DFT results

According to AM05, actinium oxide (P-3m1, trigonal) (under 16 GPa) has a calculated min. direct gap of 3.858 eV.
In the lab, unstrained Nb2O5 (orthorhombic, Pbam) shows a band gap of 3.5 eV. At the HSE06 hybrid DFT level, R-Nb2O5 (C2/m) (-3% uniaxial strain along [001]) shows a calculated min. direct gap of 4.374 eV, an elastic strain energy of 9.417 meV atom⁻¹ and a uniaxial tensile stress (negative in compression) of -8.034 GPa.
At the GW (G0W0@PBEsol) level, Cs4 Cu4 Se1 Te3 (Cm, monoclinic) (uniaxial strain ε = -3% along [100]) shows a calculated min. direct gap of 2.481 eV.
At the evGW0@r²SCAN level, Cs1 F4 Tl1 Zn1 (I4mm, tetragonal) shows a calculated min. direct gap of 7.493 eV.
According to BEEF-vdW, Pt2 S4 Se4 Ti1 Zr1 (C2/m, monoclinic) has a calculated min. direct gap of 0.369 eV.
According to evGW0@r²SCAN, As4 B1 Ga2 In1 (Pmm2, orthorhombic) has a calculated min. direct gap of 0.830 eV.
At the evGW0@r²SCAN level, Ca1 Co1 H6 Na1 (F-43m, cubic) shows a calculated min. direct gap of 4.083 eV.
According to r²SCAN+SOC, Cd1 N6 (C2, monoclinic) (uniaxial strain ε = +2.4% along [100]) has a calculated min. direct gap of 2.762 eV.
When BiSBr (Pnma) is measured, the smallest direct gap is 2.03 eV (film, photothermal deflection spectroscopy). At the RS-DDH+SOC level, BiSBr (P3m1) shows a calculated min. direct gap of 1.716 eV.
At the r²SCAN+D4 level, Al1 As6 Ga5 (P3m1, trigonal) shows a calculated min. direct gap of 1.128 eV.
According to r2SCAN meta-GGA, N1 O3 Sr2 Ta1 (Cmcm, orthorhombic) ((010)-plane biaxial strain: -1.2%) has a calculated min. direct gap of 1.346 eV.
According to r²SCANh, Hg3 S8 Zn5 (P3m1, trigonal) has a calculated min. direct gap of 1.309 eV.
At the evGW0@r²SCAN level, C1 Ge1 O6 Sn1 (P312, trigonal) shows a calculated min. direct gap of 3.298 eV.
According to HSE06 hybrid DFT, BaTe (Pm-3m) has a calculated min. direct gap of 1.728 eV.
At the evGW@r²SCAN level, N1 O2 Sb1 Sr1 (Ima2, orthorhombic) shows a calculated min. direct gap of 1.972 eV.
At the TASK level, Al1 In4 P2 Sb3 (Cm, monoclinic) shows a calculated min. direct gap of 0.961 eV.